* monoclinic BaSO$_3$ (space group No. 11): GGA-PBEsol cell parameter a 4.616 Å, lattice parameter b 5.456 Å, c 6.574 Å, density 4.537 g cm⁻³, mean nearest-neighbour distance 1.785 Å, β (conventional cell) 106.0 °; vs experiment: density = 4.44 g/cm³ (monoclinic, 298 K)
* rhombohedral Mg$_2$TiGeO$_6$ (space group No. 146), Bi$_{\mathrm{Ti}}$ defect, 1 in 4: LDA cell parameter a 5.043 Å, c 13.60 Å, average nearest-neighbor distance at the 6-coordinate dopant site 2.198 Å, relative change in volume per atom 2.750 %
* orthorhombic MoGeSi (space group No. 43): r²SCAN cell parameter a 4.692 Å, lattice parameter b 8.775 Å, c 8.292 Å, density 7.653 g cm⁻³, mean nearest-neighbour distance 2.571 Å, closest atom–atom distance 2.568 Å
* orthorhombic Rb$_2$MnF$_4$ (space group No. 69), Al$_{\mathrm{Mn}}$ defect, 1 in 4: GGA-PBEsol cell parameter a 5.976 Å, lattice parameter b 5.977 Å, c 13.70 Å, average nearest-neighbor distance at the 6-coordinate dopant site 1.839 Å, relative change in volume per atom 0.423 %
* CdI2-type NiO$_2$, under -0.5% of biaxial strain in the (0001) plane: PBE+D3(BJ) cell parameter a 2.804 Å, c 4.408 Å
* ordered Sb$_2$S$_{1.5}$Te$_{1.5}$, N$_{\mathrm{S}}$ defect (5-fold site) in a sheet, 1 in 6: GGA-PBE cell parameter a 4.003 Å, lattice parameter b 7.658 Å, vertical distance between the top and bottom atoms 7.115 Å, average nearest-neighbor distance at the 5-coordinate dopant site 2.773 Å, relative change in area per atom 2.653 %
* cubic CuRu$_3$ (space group No. 221): GGA-PBEsol cell parameter a 3.733 Å, density 11.70 g cm⁻³, mean nearest-neighbour distance 2.640 Å, closest atom–atom distance 2.640 Å
* orthorhombic Sn$_3$ZnO$_4$ (space group No. 25): rVV10 cell parameter a 3.889 Å, lattice parameter b 7.797 Å, c 4.841 Å, density 5.492 g cm⁻³, mean nearest-neighbour distance 2.141 Å, average distance from Sn to its 4 nearest neighbors 2.261 Å
* α-cristobalite SiO2 (space group P43212): GGA-PBEsol cell parameter a 5.031 Å, c 7.015 Å, density 2.247 g cm⁻³, mean nearest-neighbour distance 1.619 Å, closest atom–atom distance 1.619 Å; vs experiment: a = 4.978, c = 6.948 Å (single crystal, single-crystal X-ray diffraction), density = 2.3 g/cm³ (cristobalite, tetragonal)
* tetragonal ReMoO$_6$ (space group No. 99), Nb$_{\mathrm{Mo}}$ defect, 1 in 4: GGA-PBE cell parameter a 5.340 Å, c 3.942 Å, average nearest-neighbor distance at the 6-coordinate dopant site 1.996 Å, relative change in volume per atom 2.058 %
* trigonal Si$_3$CGe$_2$ (space group No. 156), P$_{\mathrm{Ge}}$ defect (site 2 of 2), 12.5% P: GGA-PBEsol cell parameter a 3.628 Å, c 9.029 Å, average nearest-neighbor distance at the 4-coordinate dopant site 2.291 Å, relative change in volume per atom -1.762 %
* tetragonal GeSi$_2$C$_2$Sn (space group No. 119), Bi$_{\mathrm{Ge}}$ defect, 1 in 5: r²SCAN cell parameter a 3.519 Å, c 15.32 Å, average nearest-neighbor distance at the 4-coordinate dopant site 2.516 Å, relative change in volume per atom 2.407 %
* tetragonal ScGa$_2$AlN$_4$ (space group No. 111): GGA-PBEsol cell parameter a 4.579 Å, c 4.516 Å
* orthorhombic TiGeO$_4$ (space group No. 65): GGA-PBEsol cell parameter a 6.403 Å, lattice parameter b 6.429 Å, c 2.894 Å
* tetragonal Cu$_2$HgI$_4$ (space group No. 111): GGA-PBE cell parameter a 6.165 Å, c 6.453 Å, density 5.655 g cm⁻³, mean nearest-neighbour distance 2.674 Å, average distance from Cu to its 4 nearest neighbors 2.638 Å; vs experiment: a = 6.08, c = 6.135 Å (diffraction); Cu2HgI4 (α, F-43m): density = 6.116 g/cm³
* rhombohedral ordered AlP$_{0.5}$As$_{0.5}$ (space group No. 160): GGA-PBE cell parameter a 3.975 Å, c 19.43 Å, density 2.995 g cm⁻³, mean nearest-neighbour distance 2.410 Å, average distance from Al to its 4 nearest neighbors 2.433 Å